DFT results

| crystal | space group | system | functional | remark | result | measured |
|---|---|---|---|---|---|---|
| BeSnPAs | Cc | - | HSE06 hybrid DFT | - | formation energy -0.28 eV per atom | - |
| Al4In3Ga | P4/mmm | - | GGA-PBEsol | - | lowest optical phonon at the zone centre (negative if imaginary) 31.63 cm⁻¹ | - |
| ordered Sn₀.₂₅Si₀.₂₅Ge₀.₅ | C2/m | - | HSE06 hybrid DFT | - | volume 24.8 Å³ per atom | - |
| VAl | Cmmm | - | PBEsol+DMFT | - | largest lasting moment of a d shell in the paramagnet 0.276 μB; largest instantaneous moment of a d shell 1.877 μB; mass enhancement of the quasiparticles 1.329 | - |
| NaCuMgSnSe4 | I-4 | - | PET-MAD-S 1.6 (machine-learned potential) | without LO-TO splitting | highest zone-center phonon 283 cm⁻¹ | - |
| NaGaSe₂ | I-42d | - | GGA-PBEsol | without LO-TO splitting | highest zone-center phonon 254 cm⁻¹ | - |
| B₅PAs₃Sb | R3m | - | GGA-PBEsol | - | lowest optical phonon at the zone centre (negative if imaginary) 82.41 cm⁻¹; mean electronic relative permittivity 10.17; long-wavelength refractive index (mean over directions) 3.189 | - |
| K₃Cd₂Cl₇ | I4/mmm | - | GGA-PBEsol | - | volume 28.3 Å³ per atom | - |
| Mg₂Ge₂PBiAs₂ | C2 | - | rev-vdW-DF2 | doubtful: it includes the strain energy of another functional's geometry | energy of mixing from Mg2Ge2PAs3 and Mg2Ge2PBi3 in the C2 structure 11.09 meV/atom | - |
| anatase HfO₂ | - | -1% uniaxial strain along [001] | PET-OMAD-S+D3(BJ) (machine-learned potential) | - | volume 13.6 Å³ per atom | unstrained HfO2 (P21/c): volume = 11.53 Å³/atom (diffraction) |
| RbLiCdTe₂ | I-4m2 | - | HSE06 hybrid DFT | - | computed smallest direct gap 2.242 eV | - |
| Al₃AsSb₂ | I-4m2 | -3.6% biaxial strain in the (001) plane | r2SCAN meta-GGA | - | strain normal to the (001) plane 3.350 % | - |